Computed values

PET-OMAD-S (machine-learned potential) run on Nb3NiZn (I4mm), -1.6% uniaxial strain along [100] finished: cell volume per atom = 15.4 Å3/atom
PET-OMAD-S (machine-learned potential) run on BC8 Ge finished: cell volume per atom = 20.9 Å3/atom [experimental value: Ge (Fd-3m): volume 22.64 Å³/atom (298 K, diffraction)]
DFT-PBEsol run on NbCuBr2F (P2/m) finished: cell volume per atom = 19.7 Å3/atom
DFT-PBEsol run on O3-NaScO2 finished: cell volume per atom = 11.6 Å3/atom [experimental value: volume 11.77 Å³/atom (diffraction)]
DFT-PBE run on RuCo4Si10 (C2/m), +1.5% uniaxial strain along [010] finished: cell volume per atom = 13.3 Å3/atom
DFT-PBEsol run on K4PtPd (R-3m) finished: cell volume per atom = 36.1 Å3/atom
PET-OMAD-S (machine-learned potential) run on MoAl2 (I4_1/amd), -1% biaxial strain in the (001) plane finished: cell volume per atom = 14.7 Å3/atom
PBE+D3(BJ) run on wurtzite CuBr finished: cell volume per atom = 22.6 Å3/atom [experimental value: volume 23.77 Å³/atom (diffraction)]